DFT results

Cu2MnO4 (P21/c, #14) was studied in r²SCAN, where its V/N equals 9.6 A^3/atom. Within GGA-PBE, NiO3Pt (R-3, #148) is found to have a V/N of 10.8 A^3/atom. Mn4N3 (P4/mmm, #123) was studied in r²SCAN, where its V/N equals 10.2 A^3/atom. Within GGA-PBE, RbTe2Tl (I4/mcm, #140) is found to have a V/N of 39.4 A^3/atom. Within r²SCAN, MgN2Zr (Fd-3m, #227) is found to have a V/N of 11.5 A^3/atom. Within r²SCAN, CsNiPb4 (I4/mcm, #140) is found to have a V/N of 33.8 A^3/atom. chalcopyrite zinc tin antimonide was studied in r²SCAN+rVV10, where its V/N equals 31.1 A^3/atom. Within r²SCAN+rVV10, Ga3Mn5SnTi (Pm, #6) is found to have a V/N of 15.1 A^3/atom. Within r²SCAN+U, Fe3Mg3O8 (Imm2, #44) is found to have a V/N of 10.5 A^3/atom. Within GGA-PBE, CsCuO (I4/mmm) is found to have a V/N of 25.6 A^3/atom. As measured, CsCuO (Ama2) has a volume of 25.60 Å³/atom (diffraction). BLiMgN2 (I-4m2, #119) was studied in GGA-PBE, where its V/N equals 12.9 A^3/atom. BaCl3Cs (Imma, #74) was studied in r²SCAN+rVV10, where its V/N equals 39.3 A^3/atom. AuGeLaZn (Amm2, #38) was studied in r²SCAN, where its V/N equals 21.7 A^3/atom. MoNbTi (P4/nmm, #129) was studied in r²SCAN, where its V/N equals 16.8 A^3/atom. Within r²SCAN+rVV10, diantimony trioxide (Sb2O3) (P21, #4) is found to have a V/N of 17.2 A^3/atom. Experimentally, Sb2O3 (Fd-3m) has a volume of 17.17 Å³/atom (diffraction). F2Fe2OS2Sr2 (I4/mmm, #139) was studied in r²SCAN, where its V/N equals 16.2 A^3/atom. When it is measured, the volume is 16.32 Å³/atom (293 K, diffraction).